DFT results

ThPtGe (space group F-43m, No. 216) / r2SCAN (remark: without LO-TO splitting) / highest phonon wavenumber at q = 0 (without LO–TO splitting): 153 cm^-1
NaLuO2 (space group R-3m, No. 166) / r2SCAN (remark: without LO-TO splitting) / highest phonon wavenumber at q = 0 (without LO–TO splitting): 510 cm^-1
KZn(CO3)F (space group P-6, No. 174) / r2SCAN (remark: without LO-TO splitting) / highest phonon wavenumber at q = 0 (without LO–TO splitting): 1451 cm^-1
Li2SbAsTe4 (space group R-3m, No. 166) / r²SCAN+rVV10 (remark: without LO-TO splitting) / highest phonon wavenumber at q = 0 (without LO–TO splitting): 281 cm^-1
LiSrAlH6 (space group F-43m, No. 216) / r2SCAN (remark: without LO-TO splitting) / highest phonon wavenumber at q = 0 (without LO–TO splitting): 1667 cm^-1
CdZr(BO3)2 (space group R-3) / r2SCAN (remark: without LO-TO splitting) / highest phonon wavenumber at q = 0 (without LO–TO splitting): 1231 cm^-1
CsLiZrSe3 (space group Cmcm, No. 63) / r2SCAN (remark: without LO-TO splitting) / highest phonon wavenumber at q = 0 (without LO–TO splitting): 441 cm^-1
BaZrN2 (space group P4/nmm) / r2SCAN (remark: without LO-TO splitting) / highest phonon wavenumber at q = 0 (without LO–TO splitting): 713 cm^-1
RbNa2BN2 (space group Immm, No. 71) / r2SCAN (remark: without LO-TO splitting) / highest phonon wavenumber at q = 0 (without LO–TO splitting): 1667 cm^-1
LiLuTe2 (space group R-3m) / r²SCAN+rVV10 (remark: without LO-TO splitting) / highest phonon wavenumber at q = 0 (without LO–TO splitting): 218 cm^-1
Zn(HCO2)(OH) (space group Cc, No. 9) / r2SCAN (remark: without LO-TO splitting) / highest phonon wavenumber at q = 0 (without LO–TO splitting): 3760 cm^-1
Li3LuF6 (space group C2, No. 5) / r²SCAN+rVV10 (remark: without LO-TO splitting) / highest phonon wavenumber at q = 0 (without LO–TO splitting): 555 cm^-1
Hg2Ge2O5 (space group C2/m, No. 12) / HSE06 (remark: without LO-TO splitting) / highest phonon wavenumber at q = 0 (without LO–TO splitting): 912 cm^-1
Ba3O2Te (space group Immm, No. 71) / r2SCAN (remark: without LO-TO splitting) / highest phonon wavenumber at q = 0 (without LO–TO splitting): 346 cm^-1
sulvanite Cu3NbSe4 (space group P-43m) / r²SCAN+rVV10 (remark: without LO-TO splitting) / highest phonon wavenumber at q = 0 (without LO–TO splitting): 317 cm^-1
NaAuTe (space group Cmme, No. 67) / r2SCAN (remark: without LO-TO splitting) / highest phonon wavenumber at q = 0 (without LO–TO splitting): 195 cm^-1
NaCaLaN2 (space group P3m1) / r²SCAN+rVV10 (remark: without LO-TO splitting) / highest phonon wavenumber at q = 0 (without LO–TO splitting): 449 cm^-1
K2TcH9 (space group P-62m, No. 189) / r2SCAN (remark: without LO-TO splitting) / highest phonon wavenumber at q = 0 (without LO–TO splitting): 2010 cm^-1
ZnHf(CN2)3 (space group P-6c2, No. 188) / r2SCAN (remark: without LO-TO splitting) / highest phonon wavenumber at q = 0 (without LO–TO splitting): 2284 cm^-1
Sr2TiO4 (space group P4/mmm, No. 123) / r2SCAN (remark: without LO-TO splitting) / highest phonon wavenumber at q = 0 (without LO–TO splitting): 690 cm^-1; vs experiment: Sr2TiO4 (I4/mmm): highest zone-centre phonon = 578 cm⁻¹ (powder, Raman)
ordered Na0.5Li0.5S (space group P63/mmc, No. 194) / r2SCAN (remark: without LO-TO splitting) / highest phonon wavenumber at q = 0 (without LO–TO splitting): 487 cm^-1
NH4Na2I3 (space group Imm2, No. 44) / r2SCAN (remark: without LO-TO splitting) / highest phonon wavenumber at q = 0 (without LO–TO splitting): 3437 cm^-1
Ba2PtTe (space group Fm-3m, No. 225) / r²SCAN+rVV10 (remark: without LO-TO splitting) / highest phonon wavenumber at q = 0 (without LO–TO splitting): 107 cm^-1
K3LiTi2O6 (space group C2/m, No. 12) / HSE06 (remark: without LO-TO splitting) / highest phonon wavenumber at q = 0 (without LO–TO splitting): 636 cm^-1
Ga6Ge2SiS3 (space group I-42d) / r2SCAN (remark: without LO-TO splitting) / highest phonon wavenumber at q = 0 (without LO–TO splitting): 401 cm^-1
(H3O)UVO6 (space group P21/c, No. 14) / r²SCAN+rVV10 (remark: without LO-TO splitting) / highest phonon wavenumber at q = 0 (without LO–TO splitting): 3335 cm^-1
Sc(SCN)Cl2 (space group P-1, No. 2) / r²SCAN+D4 (remark: without LO-TO splitting) / highest phonon wavenumber at q = 0 (without LO–TO splitting): 2128 cm^-1
Cs2CuScBr6 (space group Fm-3m, No. 225) / r2SCAN (remark: without LO-TO splitting) / highest phonon wavenumber at q = 0 (without LO–TO splitting): 220 cm^-1
KNi2S3 (space group P-3m1, No. 164) / r2SCAN (remark: without LO-TO splitting) / highest phonon wavenumber at q = 0 (without LO–TO splitting): 387 cm^-1
Ca3Co(CN)3 (space group P63/m, No. 176) / r2SCAN (remark: without LO-TO splitting) / highest phonon wavenumber at q = 0 (without LO–TO splitting): 1799 cm^-1
Li2TlYO4 (space group I-4m2) / r2SCAN (remark: without LO-TO splitting) / highest phonon wavenumber at q = 0 (without LO–TO splitting): 477 cm^-1
DyOBr (space group P4/nmm) / r²SCAN+D4 (remark: without LO-TO splitting) / highest phonon wavenumber at q = 0 (without LO–TO splitting): 557 cm^-1